compound & symmetry & theory & volume per atom [Å^3/atom] & measured \\
\hline
Ge$_{2}$O$_{8}$SiSn & P1, no. 1 & PBEsol & 18 & - \\
CdHgSTe & P3m1, no. 156 & PBEsol & 30 & - \\
AlIn$_{2}$O$_{6}$Sc & R3, no. 146 & PBEsol & 11 & - \\
rhombohedral graphite (C) & R-3m & LDA & 9 & volume 8.74 Å³/atom (diffraction) \\
CSi$_{3}$ & P2/m, no. 10 & PET-OMat-S (machine-learned potential) & 15 & - \\
BaF$_{7}$HPb$_{2}$Sr & Amm2, no. 38 & SevenNet-0 (machine-learned potential) & 18 & - \\
Ca2PbTiO6 & I4/m & MACE-MPA-0 (machine-learned potential) & 13 & - \\
CoNiPd & P3m1, no. 156 & EAM (force field) & 13 & - \\
Al$_{2}$NbO$_{8}$Ta & Cmmm, no. 65 & MACE-MPA-0 (machine-learned potential) & 11 & - \\
Ta2W2Mo & I4mm & PBE & 17 & - \\
Fe$_{2}$Si$_{2}$Y & I4/mmm, no. 139 & PBEsol & 15 & - \\
Sn2GeN4 & I-42d & PBEsol & 13 & - \\
CuNi & C2/m, no. 12 & MEAM (force field) & 11 & - \\
MoTaW & Fmm2, no. 42 & PET-MAD-S 1.6 (machine-learned potential) & 16 & - \\
In3P2As & C2221 & GFN1-xTB (tight binding) & 27 & - \\
Sr2HfZrO6 & I4/m & PBE & 14 & - \\
Ag$_{2}$PS$_{6}$Sb & Cm, no. 8 & PBE+D3(BJ) & 21 & - \\
Al$_{4}$Ga & C2/m, no. 12 & MACE-MPA-0 (machine-learned potential) & 17 & - \\
Mg$_{2}$O$_{6}$SiSn & R3, no. 146 & PBEsol & 10 & - \\
CuPSiZr & P4/nmm, no. 129 & PET-OMat-S (machine-learned potential) & 15 & - \\
chalcopyrite magnesium silicon arsenide & - & PET-OMAD-S (machine-learned potential) & 23 & - \\
GaInPSb & R3m, no. 160 & MACE-MPA-0 (machine-learned potential) & 29 & - \\
GaAl3PSb2As & Pm & PET-MAD-S 1.6 (machine-learned potential) & 25 & - \\
cubic tripotassium antimonide & - & PBEsol & 37 & volume 38.29 Å³/atom (diffraction) \\
H$_{4}$NaRb$_{3}$ & Pm$\bar{3}$m, no. 221 & PBE & 25 & - \\
Cd2SeTe & P3m1 & PET-MAD-S 1.6 (machine-learned potential) & 32 & - \\
α-tin(II) oxide & P4/nmm, no. 129 & rev-vdW-DF2 & 18 & volume 17.46 Å³/atom (diffraction) \\
β-indium(II) selenide & - & MACE-MPA-0+D3(BJ) (machine-learned potential) & 30 & - \\
w-boron nitride & P6$_{3}$mc, no. 186 & MACE-MPA-0 (machine-learned potential) & 6 & BN (F-43m): volume 5.91 Å³/atom (diffraction) \\
IrSbTe & Pca2$_{1}$, no. 29 & PET-OMat-S (machine-learned potential) & 23 & - \\
Al$_{4}$O$_{8}$Si & C2/m, no. 12 & MACE-MPA-0 (machine-learned potential) & 10 & - \\
Cu$_{3}$Sc & I4/mmm, no. 139 & PET-OMat-S (machine-learned potential) & 14 & - \\